Simulation summary

Compound  Symmetry  System  Theory  Result  observed
BiFeO₃ (bismuth iron oxide)  Pbam  -  r2SCAN+U  crystallographic density Dx 7.98 g/cc; energy relative to the most stable decomposition products 26 meV atom⁻¹  BiFeO3 (R3c): density 8.37 g/cm³
Ru₂Se₃Br  R3̄  -  DFT (r2SCAN)  V/N 18.3 Å^3/atom  -
intermetallic Co₃Ni  P6₃/mmc  -  DFT (PBEsol)  magnetic moment per atom 1.37 μ_B/atom  -
CsNaTe (cesium sodium telluride)  P4/nmm  -  G0W0@r2SCAN (with r2SCAN's spin-orbit coupling added)  smallest direct bandgap in single-shot GW (G₀W₀) with spin–orbit effects 3.61 eV; computed difference between the direct and fundamental band gaps (G0W0+SOC) 0.09 eV  -
LiFe₂Cl₅ (lithium iron chloride)  I4₁/amd  -  r2SCAN+U+rVV10  maximum altermagnetic spin splitting 0.25 eV; mean altermagnetic band splitting 0.035 eV; stabilization energy of the best altermagnetic state over the best non-altermagnetic state 1.5 meV per magnetic atom  -
CaScMoO₄ (calcium scandium molybdenum oxide)  Pnma  -  r2SCAN+U  heat of formation -3.08 eV/atom  -
ordered Hg₀.₅Zn₀.₅Te  I4̄2d  -  r2SCAN+rVV10  V/N 31.2 Å^3/atom  -
ZnBe2N2  Amm2  -  hybrid DFT (HSE06)  computed smallest direct band-gap energy Eg,dir 3.36 eV; crystallographic density Dx 4.03 g/cc  -
GeC4F2  P21  -  r2SCAN+rVV10  heat of formation -0.90 eV/atom  -
Fe8Rh3Al  Pmmm  -  DFT (r2SCAN)  crystallographic density Dx 8.63 g/cc; energy relative to the most stable decomposition products 12 meV atom⁻¹; atomisation energy per atom 5.06 eV/atom; DOS at the Fermi level 0.43 per eV per atom  -
CrTiN₂ (chromium titanium nitride)  R3̄m  -  DFT (PBE)  heat of formation -1.07 eV/atom  -
HfGeO4  I41/a  start: r²SCAN  G0W0@r2SCAN  minimum direct G0W0 band gap (r2SCAN starting point) 6.92 eV; Eg,dir − Eg (G0W0 on r2SCAN) 0.14 eV  -
Hg₃BeTe₄ (mercury beryllium telluride)  P4̄3m  -  hybrid DFT (HSE06)  magnetic moment per atom 0.00 μ_B/atom  -
Tl3FeF6  Fm-3m  -  r2SCAN+U  heat of formation -2.22 eV/atom  -
Rb2Sr2Ir2O9  P-6m2  -  DFT (r2SCAN)  heat of formation -1.68 eV/atom  -
cubic spinel CuCr₂O₄  -  -  DFT (PBE)  incompressibility 172 GPa  CuCr2O4 (I41/amd): bulk modulus 152 GPa (powder, 300 K, diamond-cell X-ray diffraction in helium)
Ba₃VO₃(BO₃)  P3̄  -  r2SCAN+U  V/N 17.9 Å^3/atom  -
MnZnSb (manganese zinc antimonide)  R3m  -  DFT (r2SCAN)  largest local moment 3.87 μ_B; volume magnetization μ0M 0.00 T; unsigned degree of spin polarisation at EF 0.0 %; E(lowest non-FM order) − E(FM) -88.7 meV per magnetic atom  -
BaSrAsI  P63mc  -  DFT (r2SCAN)  computed bandgap energy 1.79 eV  -
EuMgHF₃  Cmc2₁  -  DFT (r2SCAN)  heat of formation -3.05 eV/atom  -
Ba2GeSe4  P21/m  -  DFT (r2SCAN)  magnetic moment per atom 0.00 μ_B/atom  -
Tl₂SrP₄O₁₂  I4̄  -  DFT (r2SCAN)  magnetic moment per atom 0.00 μ_B/atom  -
Ba2NdTaO6  C2/m  -  DFT (r2SCAN)  V/N 15.9 Å^3/atom  -
V₂InN (vanadium indium nitride)  P6₃/mmc  -  DFT (r2SCAN)  heat of formation -0.73 eV/atom  -